Simulation summary

hexagonal ordered Sn₀.₅Ge₀.₅ [P6₃mc], (112̄0) in-plane biaxial strain of +2.4%, no out-of-plane cell relaxation / DFT-PBE (remark: without LO-TO splitting) / highest optical phonon frequency at Γ 211 cm⁻¹
monoclinic PtS₄Sn [P2/m], at a pressure of 1 GPa / PBE+D3(BJ) (remark: without LO-TO splitting) / highest optical phonon frequency at Γ 336 cm⁻¹
monoclinic ordered Mg₀.₃₇₅Cd₀.₁₂₅Zn₀.₅O [Pm] / MACE-MPA-0+D3(BJ) (machine-learned potential) (remark: without LO-TO splitting) / highest optical phonon frequency at Γ 589 cm⁻¹
InP, -2% uniaxial deformation along [111] / DFT-PBEsol (remark: without LO-TO splitting) / highest optical phonon frequency at Γ 302 cm⁻¹; vs observed: unstrained InP (zinc blende (B3), F-43m): highest zone-centre phonon 306.9 cm⁻¹ (confocal micro-Raman)
trigonal AsGa₃P₂ [P3m1] / DFT-PBEsol (remark: without LO-TO splitting) / highest optical phonon frequency at Γ 366 cm⁻¹
1T-Te₂Ti / PBE+D3(BJ) (remark: without LO-TO splitting) / highest optical phonon frequency at Γ 283 cm⁻¹
rhombohedral Cd₃Hg₃MgTe₇ [R3m] / PET-OMat-S (machine-learned potential) (remark: without LO-TO splitting) / highest optical phonon frequency at Γ 246 cm⁻¹
TiTa [Cmmm], +1.2% uniaxial strain along [100] / CHGNet 0.3.0 (machine-learned potential) (remark: without LO-TO splitting) / highest optical phonon frequency at Γ 146 cm⁻¹